Benchmark for cubic perovskite SrMnO3

### Néel temperature
| source | value | notes |
|---|---|---|
| r2SCAN+U fit to orders, Monte Carlo | 158 K | calculated |
| r2SCAN+U+rVV10 fit to orders, Monte Carlo | 167 K | calculated |
| lab | 260 K | perovskite |
| lab | 233 K | cubic perovskite |
| lab | 235 K | perovskite |

### Electronic dielectric constant
| source | value | notes |
|---|---|---|
| HSE06, on the structure from r2SCAN+U | 7.28 | calculated |
| r2SCAN+U with independent particles and r2SCAN+U's gap | 8.76 | calculated |
| r2SCAN+U shifted to the HSE06 gap | 6.93 | calculated |
| HSE06 | 7.28 | calculated |
| r2SCAN+U and HSE06 | 7.28 | calculated |
| lab | 7.6 | cubic perovskite, ceramic, 300 K, infrared reflectivity above the phonon frequencies |

### Lattice constant a
| source | value | notes |
|---|---|---|
| PBEsol | 3.773 Å | calculated |
| lab | 3.806 Å | room-temperature powder XRD |
| lab | 3.799 Å | polycrystal, 95.8% dense, 170 K, X-ray diffraction |
| lab | 3.804 Å | cubic perovskite, powder, diffraction |